Computed values

According to EV93, Na2Se (sodium selenide) in Fdd2 has a calculated smallest direct gap of 2.358 eV.
At the rSCAN level, CsSnCl3 (cesium tin chloride) in I4/mcm (in the CsSnBr3 lattice) shows a calculated smallest direct gap of 1.684 eV. When CsSnCl3 (Pm-3m) is measured, the optical gap is 2.83 eV (at room temperature, by diffuse reflectance, on a powder).
At the HSE06 level, MgAl2GeN4 in I-42m shows a calculated smallest direct gap of 4.736 eV.
According to r2SCAN0, Na4ZnAs2 in R-3m has a calculated smallest direct gap of 2.257 eV.
At the r2SCAN level, Ba2ScLiO4 in P4/mmm shows a calculated smallest direct gap of 2.403 eV.
According to HSE06+D3(BJ), ScSb3STe5 in Pm has a calculated smallest direct gap of 0.889 eV and a hole mass (harmonic mean over directions) of 0.144 m_e.
At the HSE12s level, KAlC2O6 in R-3 shows a calculated smallest direct gap of 7.638 eV.
According to LDA, In3Al2As2Sb3 in Imm2 (remark: doubtful: the gap is so narrow that the bands may be crossed or inverted) has a calculated smallest direct gap of 0.143 eV.